DFT results

Crystal  Space group  Method  V/N [Å³/atom]  observed
copper nitrate  P4₁2₁2, #92  r²SCAN+U+rVV10  14.5  Cu(NO3)2 (Pmn21): volume 12.92 Å³/atom (diffraction)
YScAl₂O₆  Pmn2₁, #31  r²SCAN  9.8  -
Bi₄Nb₁₀WTcO₃₆  P1̄, #2  r²SCAN  12.8  -
RbY₂Th₆Al₁₄Te₂  R3̄m, #166  r²SCAN  25.5  -
MgZnSe2  P-4m2  r²SCAN  24.5  -
KBa₂AlO₄  P2₁3, #198  r²SCAN  17.7  -
FeNi₄Zn₂B₂As  P4/mbm, #127  r²SCAN  10.7  -
Sc₄Zr₂Cu₈Be₁₂Zn₃  C2/m, #12  r²SCAN  12.5  -
CaHf₈Zr₁₂Nb₆N₂₇  Fm3̄m, #225  r²SCAN  11.7  -
PbHgS₂  R3̄m, #166  r²SCAN+rVV10  23.2  -
Pb₂InTe₂I  Cmcm, #63  r²SCAN  36.3  -
BeCN2  P-3c1  r²SCAN  11.7  -